Compound  Symmetry  System  Functional  Remark  Result  lab value
magnesium cobalt oxide Mg2Co3O5  I-4m2  -  DFT-PBEsol  -  magnetic moment 0.70 μB per atom  -
lutetium tantalum oxide LuTaO4  R-3m  -  PBEsol+U  -  calculated band gap 2.60 eV  -
rubidium lead oxide Rb2PbO2  P212121  -  MACE-MPA-0 (machine-learned potential)  -  formation energy -1.31 eV per atom  -
platinum indium arsenide Pt5InAs  P4/mmm  +2% biaxial strain in the (100) plane  MACE-MPA-0 (machine-learned potential)  -  volume 16.9 Å³ per atom  -
yttrium scandium gallium nitride YSc2Ga3N6  C2  -  DFT-PBEsol  -  hole mass (harmonic mean over directions) 0.422 m_e  -
Au2NiSn intermetallic  Fm-3m  -  DFT-PBEsol  -  formation energy 0.04 eV per atom  -
CoPt2Ni intermetallic  R-3m  -  DFT-PBEsol  doubtful  density of states within about 0.2 eV of the Fermi level 1.140 states/eV per atom; mean Fermi velocity 3.572 10⁵ m/s; spin polarisation near the Fermi level -60.10 %  -
NiCu3 intermetallic  R-3m  -2% biaxial strain in the (0001) plane  CHGNet 0.3.0 (machine-learned potential)  -  energy relative to the unstrained cell 7.952 meV/atom; mean in-plane stress, positive in tension -5.724 GPa  -
AuAsSSe  R3m  at 3 GPa  DFT-PBEsol  -  hole mass (harmonic mean over directions) 0.505 m_e  -
molybdenum rhenium sulfide MoReS4  P-6m2  at 4 GPa  PBE+D3(BJ)  -  density of states within about 0.2 eV of the Fermi level 0.491 states/eV per atom  -
potassium cadmium zinc arsenide K2CdZnAs2  P-6m2  -  DFT (r2SCAN)  -  formation energy -0.54 eV per atom  -
Zr2TaN3  P-3m1  -  PET-OMat-S (machine-learned potential)  -  elastic constant C44 164.6 GPa; Poisson's ratio (Hill average) 0.312; longitudinal speed of sound in a polycrystal 6.591 km/s; transverse speed of sound in a polycrystal 3.448 km/s; elastic Debye temperature 506.8 K  -
Mo3P  I-42m  +0.8% uniaxial strain along [100]  MACE-MPA-0 (machine-learned potential)  -  volume 14.3 Å³ per atom  unstrained Mo3P (I-42m): volume = 14.46 Å³/atom (173 K, diffraction)
tungsten sulfide WS2  P63/mmc  +3.6% biaxial strain in the (0001) plane, other dimensions held  DFT (LDA)  -  electron effective mass 0.41 electron masses  -
AlB5N3As3  C2  on the lattice of AlB5N3P3  HSE06@PBE  -  calculated band gap 1.42 eV  -
hafnium zirconium vanadium selenide HfZrVSe6  -  isolated sheet  DFT-PBEsol  -  density of states within about 0.2 eV of the Fermi level 0.661 states/eV per atom; spin polarisation near the Fermi level 35.84 %; largest spin moment on one atom 1.668 μB  -
BN  Fmm2  -3% uniaxial strain along [010]  DFT (LDA)  -  lowest optical phonon at the zone centre (negative if imaginary) 752.9 cm⁻¹  -
TaPbSe2  P-6m2  at 4 GPa  DFT-PBEsol  -  change in volume -5.025 %  -
beta-HgS  F-43m  -  DFT-PBE  -  bulk modulus 50 GPa  HgS (phase not stated): bulk modulus = 68.6 GPa
LiBa3VO6  R-3c  -  PBE+U  -  formation energy -2.81 eV per atom  -
Ba2H3NO6  P-62m  +2% uniaxial strain along [0001]  PBE+D4  doubtful  hole mass (harmonic mean over directions) 1.680 m_e  -
NbW3S7Se  Pm  -  DFT (LDA)  doubtful: the average over energy may be far from the value at the Fermi level itself, and can even change the other way  density of states within about 0.4 eV of the Fermi level 0.234 states/eV per atom  -
Ta2O5  Pmm2  +1.6% biaxial strain in the (001) plane  SevenNet-l3i5 (machine-learned potential)  doubtful  volume 13.1 Å³ per atom  unstrained Ta2O5 (Pmmm): volume = 12.73 Å³/atom (diffraction)
Fe2CoNi intermetallic  P2/m  -  DFT-PBEsol  -  lattice constant a 4.304 Å; lattice constant b 2.463 Å; lattice constant c 4.318 Å; density 8.845 g/cm³; mean distance to the nearest neighbour 2.463 Å; β of the conventional cell 109.9 °  -